Computed values

PbCd2Cl6 (P-31m) was studied in r2SCAN+rVV10, where its volume equals 26.9 Å³ per atom.
Within r2SCAN meta-GGA, Ca3Pd6Bi5 (Immm) is found to have a volume of 22.8 Å³ per atom.
Within r2SCAN meta-GGA, ThCo5 (P6/mmm) is found to have a volume of 14.1 Å³ per atom. In experiments on it, the volume is 14.43 Å³/atom (diffraction).
Within HSE06 hybrid DFT, wurtz-stannite Li2CdSiS4 is found to have a volume of 20.7 Å³ per atom.
Within r2SCAN meta-GGA, Sr2Ag3Ga5 (Ibam) is found to have a volume of 21.5 Å³ per atom.
MnGaSi (I4/mmm) was studied in r2SCAN meta-GGA, where its volume equals 13.2 Å³ per atom.
La4Sn3 (I-43d) was studied in r2SCAN+rVV10, where its volume equals 33.6 Å³ per atom.
MnFeP2 (Pmc21) was studied in r2SCAN meta-GGA, where its volume equals 11.8 Å³ per atom.
NiAs-type CrSb (P63/mmc) was studied in r2SCAN meta-GGA, where its volume equals 20.9 Å³ per atom. Experimentally, it has a volume of 19.88 Å³/atom (diffraction).
Within r2SCAN meta-GGA, Bi2SiO5 (Cmc21) is found to have a volume of 14.0 Å³ per atom.
Mn2GeO4 (Pnma) was studied in r2SCAN+U, where its volume equals 12.2 Å³ per atom.
ZrAuIn (F-43m) was studied in r2SCAN meta-GGA, where its volume equals 22.5 Å³ per atom.
Within DFT (PBEsol), LaNbSi (P4/nmm) is found to have a volume of 22.2 Å³ per atom.
Within r2SCAN meta-GGA, KAuTl4 (Pmma) is found to have a volume of 30.1 Å³ per atom.
Within r2SCAN meta-GGA, Cd3SiO5 (P4/nmm) is found to have a volume of 12.9 Å³ per atom.
Within r2SCAN meta-GGA, Sr3(BO3)2 (R-3c) is found to have a volume of 13.5 Å³ per atom. As measured, it has a volume of 13.48 Å³/atom (diffraction).
TaCo3 (R-3m) was studied in DFT (PBEsol), where its volume equals 11.6 Å³ per atom. Experiment gives it a volume of 12.21 Å³/atom (diffraction).
Sc2TiN3 (I4/mmm) was studied in r2SCAN meta-GGA, where its volume equals 10.7 Å³ per atom.
CuHg2AlS4 (I-42m) was studied in r2SCAN meta-GGA, where its volume equals 21.9 Å³ per atom.
Within r2SCANh, TlLaS2 (R-3m) is found to have a volume of 29.4 Å³ per atom.
Sr2FeO3Br (P4/nmm) was studied in r2SCAN+U+rVV10, where its volume equals 16.7 Å³ per atom. When it is measured, the volume is 16.72 Å³/atom (diffraction).
HfAu4 (I4/m) was studied in r2SCAN meta-GGA, where its volume equals 17.8 Å³ per atom.
Within r2SCAN meta-GGA, thortveitite-type Ca2As2O7 is found to have a volume of 14.4 Å³ per atom.
Ti3GeC (Cmcm) was studied in r2SCAN meta-GGA, where its volume equals 13.8 Å³ per atom.
beta-WB was studied in r2SCAN meta-GGA, where its volume equals 10.3 Å³ per atom. In experiments on WB (I41/amd), the volume is 10.27 Å³/atom (diffraction).
NaLa(CO3)2 (Pmc21) was studied in r2SCAN+rVV10, where its volume equals 12.2 Å³ per atom.
Within r2SCAN meta-GGA, Nb5Ni4P4 (I4/m) is found to have a volume of 13.3 Å³ per atom.
ZrGeSb (P4/nmm) was studied in r2SCAN meta-GGA, where its volume equals 21.2 Å³ per atom.
Within r2SCAN meta-GGA, LaCu2ZnGa (P4/nmm) (spin polarization neglected) is found to have a volume of 18.2 Å³ per atom.
Within r2SCAN meta-GGA, Ti5NbC5 (Cm) is found to have a volume of 11.3 Å³ per atom.
BaMn2O4 (Pbcn) was studied in r2SCAN+U, where its volume equals 14.2 Å³ per atom.
Nb3Si2 (P4/mbm) was studied in r2SCAN meta-GGA, where its volume equals 15.9 Å³ per atom.